Simulation summary

According to rVV10, TaWSe3S [Pm] (-1.5% biaxial strain in the (001) plane) has a volume of 20.8 Å³/atom.
At the PET-OMat-S (machine-learned potential) level, VGa3O7 [No. 160] (+1% isotropic strain within the (11-20) plane) shows a volume of 12.6 Å³/atom.
At the r2SCAN-L level, Ge5Si [No. 156] (uniaxial strain ε = -0.8% along [0001]) shows a volume of 22.4 Å³/atom.
At the r²SCAN level, NiTaSi4 [No. 166] shows a volume of 14.7 Å³/atom.
At the r²SCAN level, NbRuMo2 [P4/mmm] shows a volume of 15.6 Å³/atom.
According to PET-OMat-S (machine-learned potential), MoCd3N4 [No. 31] has a volume of 15.7 Å³/atom.
At the B1WC level, CaBaSbH [No. 187] shows a volume of 27.4 Å³/atom.
According to GGA-PBEsol, TiWNbC3 [No. 8] has a volume of 10.7 Å³/atom.
At the optB88-vdW level, Al4AuPt5Ca2 [No. 65] shows a volume of 18.3 Å³/atom.
At the TM level, ZrO2 [P42/nmc] shows a volume of 11.3 Å³/atom. When ZrO2 (P42/nmc) is measured, the volume is 11.13 Å³/atom (diffraction).
According to rMS-RPBEl, WNb [No. 67] has a volume of 16.7 Å³/atom.
According to vdW-DF3-opt1, infinite-layer CuCaO2 has a volume of 11.5 Å³/atom.
At the r²SCAN level, HgZnC4N4Se3S [No. 1] shows a volume of 21.9 Å³/atom.
At the optB88-vdW level, Zn2SSe [No. 115] shows a volume of 22.0 Å³/atom.
According to GGA-PBEsol, Ca2MnNi2 [C2/m] has a volume of 18.5 Å³/atom.
At the vdW-DF2 level, Sr2P [R-3m] shows a volume of 43.4 Å³/atom.
According to PBEsol+D3(BJ), AgBaN2 [No. 123] has a volume of 16.1 Å³/atom.
At the r2SCAN+D3(BJ) level, Mo3TiS4Te4 [No. 156] (uniaxial strain ε = -1% along [11-20]) shows a volume of 21.7 Å³/atom.
At the PET-OMAD-S+D3(BJ) (machine-learned potential) level, Ba2SSe [No. 166] shows a volume of 32.3 Å³/atom.
At the PBEsol+D3(BJ)-ATM level, CsRbTe [P4/nmm] shows a volume of 50.0 Å³/atom.
At the HSE level, PdRb2F5 [No. 123] (pressurized to 5 GPa) shows a volume of 16.9 Å³/atom.
According to GGA-PBEsol, Au2NiAg3In2 [C222] has a volume of 16.9 Å³/atom.
According to r²SCAN, RbKNaRhH6 [P3m1] has a volume of 17.1 Å³/atom.
According to PET-OMAD-S (machine-learned potential), Cu2AgAsTe4 [No. 121] (-1.6% isotropic strain within the (001) plane) has a volume of 27.2 Å³/atom.
According to HSE06+D3(BJ), BiZnBr [No. 63] has a volume of 29.9 Å³/atom.
According to SevenNet-0 (machine-learned potential), Mo3C [No. 71] has a volume of 13.5 Å³/atom.
According to GGA-PBEsol, MgCd4Se5 [No. 166] has a volume of 21.9 Å³/atom.
According to HSE, Sc3Ir2Cu [P4/mmm] has a volume of 16.9 Å³/atom.
At the r²SCAN level, Zn3HgSe2Te2 [No. 160] (uniaxial strain ε = +1% along [1-100]) shows a volume of 27.3 Å³/atom.
According to r²SCAN, Ag4PtPd4 [No. 139] has a volume of 15.9 Å³/atom.
According to PET-OMat-S (machine-learned potential), ScAgCdTe3 [No. 1] has a volume of 35.2 Å³/atom.
At the r²SCAN level, Ru2ZrSi [No. 225] (uniaxial strain ε = -1% along [001]) shows a volume of 14.7 Å³/atom.